First-principles data

compound & symmetry & system & method & remark & volume [Å³ per atom] & measured \\
\hline
VSnS₂Se₂ & Pm, #6 & at 6 GPa & r²SCAN+D3(BJ) & - & 19.5 & - \\
MgZn₅CdO₇ & Cm, #8 & - & DFT (LDA) & - & 11.9 & - \\
La2GeCN4F2 & C2/m & - & DFT-r2SCAN & - & 14.8 & - \\
ordered Ta₀.₅Nb₁.₅Au & Amm2, #38 & - & HISS & - & 17.4 & - \\
solid hydrogen peroxide (HO) & - & +2.4% biaxial strain in the (110) plane & rVV10 & doubtful: two programs disagree under rVV10 & 7.8 & unstrained HO (P41212): volume 8.24 Å³/atom (diffraction) \\
Mg₅Zr₃ & I4/mmm, #139 & - & MS2 & - & 21.9 & - \\
Hf2Ru & P-3m1 & - & r²SCAN-L & - & 18.4 & - \\
ordered AgInSe₀.₅S₁.₅ & C2, #5 & - & DFT-HSE06 & - & 25.6 & - \\